Within HSE, CuWO4 (space group P2_1/c, No. 14) (remark: not the ground state) is found to have a largest spin moment on one atom of 0.781 μB. As measured, CuWO4 (triclinic cuproscheelite, P-1) has an ordered moment of 0.67 μB (for Cu).
Within GGA-PBEsol, CuSnF6 (space group P-1, No. 2) is found to have a largest spin moment on one atom of 0.753 μB.
The neutral Hf self-interstitial in La2HfO5 (space group C2/c, No. 15) (48 atoms/cell) was studied in r2SCAN+D3(BJ) (remark: doubtful: differences from other cells or methods may come from unequal k-meshes, smearings or other settings), where its largest spin moment on one atom equals 0.408 μB.
the Cs2AuMnBr6 (100) surface (space group I4/mmm, No. 139) (thickness t = 7.7 Å) was studied in GGA-PBEsol, where its largest spin moment on one atom equals 3.674 μB.
Within HSE, MnCu3Te4 (space group P-43m, No. 215) is found to have a largest spin moment on one atom of 4.131 μB.
Within HISS, the HfVO4 (010) surface (space group P2_1/c, No. 14) (thickness t = 7.7 Å) is found to have a largest spin moment on one atom of 1.604 μB.
Within HSE, the RhCo2Al3 (110) surface (space group P4/mmm, No. 123) (thickness t = 6.1 Å) (remark: doubtful) is found to have a largest spin moment on one atom of 1.535 μB.
Within r²SCAN, the O′3-type Na3SbCo2O6 (010) surface (thickness t = 4.5 Å) is found to have a largest spin moment on one atom of 2.472 μB.
A Sb-for-Sn substitution in antiperovskite Ca3SnO (sublattice concentration 1/8) was studied in HSE, where its largest spin moment on one atom equals 0.015 μB.
Within GGA-PBEsol, RbCuCl3 (space group C2/c, No. 15) is found to have a largest spin moment on one atom of 0.506 μB.
Within HISS, the (11-20) surface of SrVZnF6 (space group P312) (10.8 Å film) is found to have a largest spin moment on one atom of 2.458 μB.
RbMnI3 (space group P-1, No. 2) was studied in TASK, where its largest spin moment on one atom equals 4.464 μB.